First-principles data

Formula  Symmetry  experimental value  Functional  Result
Sn2Pt4Ba  I4/mcm, No. 140  -  r2SCAN  CIELAB lightness L* 73; CIE 1976 a* coordinate 2; b* value 4; chroma C* 4
PaPbBr6  R-3, No. 148  -  r2SCAN+rVV10  E(VB) − E(VB−1) in the spin channel of the valence-band maximum 1.93 eV; absolute energy difference between the majority- and minority-spin VBMs 1.92 eV
RuY3O7  C222_1, No. 20  -  r2SCAN shifted to the HSE06 gap  n (E ∥ a, λ = 589 nm) 2.43; refractive index nb at 589 nm 2.43; refractive index nc at 589 nm 2.37
PON  P3_2, No. 145  PON (alloy, I-42d): formation enthalpy = -371.7 kJ/mol, or -1.284 eV/atom (298 K, high-temperature solution calorimetry in sodium molybdate melt)  r2SCAN  E_form -1.26 eV per atom